D022 NbPd3 (space group I4/mmm) (under an applied pressure of 4 GPa) was studied in TPSS, where its density of states N(E) averaged over approximately EF ± 0.2 eV equals 0.463 states/eV per atom and its Fermi velocity averaged over the Fermi surface equals 4.612 10⁵ m/s.
KPrS2 (space group R-3m) was studied in r²SCAN, where its net magnetic moment μ equals 0.5 μB per atom.
Co4CuSe8 (cobalt copper selenide) (space group F-43m) (uniaxial strain ε = -1.2% along [001]) was studied in GGA-PBEsol, where its density of states N(E) averaged over approximately EF ± 0.4 eV equals 0.538 states/eV per atom, its total energy per atom referenced to zero strain equals 0.486 meV per atom and its uniaxial stress (tension positive) equals -0.737 GPa.
Within GGA-PBEsol, arsenic dioxide (space group C2/c) is found to have a V/N of 11 A^3/atom. Measurements on AsO2 (Pnma) find a volume of 13.63 Å³/atom (diffraction).
intermetallic Pt3Cu4 (space group R3m) was studied in LDA (VWN), where its density of states N(E) averaged over approximately EF ± 0.2 eV equals 0.509 states/eV per atom.
CGeW4 (space group P2/c) was studied in r²SCAN-L, where its density of states N(E) averaged over approximately EF ± 0.4 eV equals 0.506 states/eV per atom.
Within SevenNet-0 (machine-learned potential), BiO8SbSrZr (space group Cm) is found to have a compression modulus of 121 GPa.
Zr2GeC MAX phase (space group P63/mmc) (+1.5% biaxial strain in the (0001) plane) was studied in mTASK, where its density of states N(E) averaged over approximately EF ± 0.2 eV equals 0.353 states/eV per atom.
Within r²SCAN, AgCu3Pb2S4Se2 (space group P1) is found to have a density of states N(E) averaged over approximately EF ± 0.4 eV of 0.603 states/eV per atom.
Within BEEF-vdW, intermetallic HfZrNi2Au (space group Cmmm) (biaxial ε∥ = +1%, (001) plane) is found to have a total energy per atom referenced to zero strain of 2.063 meV per atom and a half-trace of the in-plane stress tensor (compression negative) of 1.994 GPa.
Within LDA, carbon disulfide (space group P42/mnm) (under an applied pressure of 2 GPa) is found to have an electron effective mass m* of 0.66 mₑ.
Within HLE16, BeCu2HfTe4 (space group I-4) is found to have an orientationally averaged effective hole mass (harmonic average) of 0.728 mₑ.
Within r²SCAN, ScHf2As (scandium hafnium arsenide) (space group Cmcm) is found to have a formation energy of -0.7 eV atom⁻¹.
MgCr5S8 (space group F-43m) was studied in GGA-PBEsol, where its formation energy equals -0.8 eV atom⁻¹.
Within PET-OMAD-S (machine-learned potential), Ge6SSe4Te (space group Cm) (at 1.5 GPa) is found to have a V/N of 22 A^3/atom.
Within r²SCAN, double perovskite La2LiO6Ru (uniaxial strain ε = +1% along [100]) is found to have a V/N of 12 A^3/atom. Experiment gives unstrained La2LiO6Ru (P21/c) a volume of 12.20 Å³/atom (diffraction).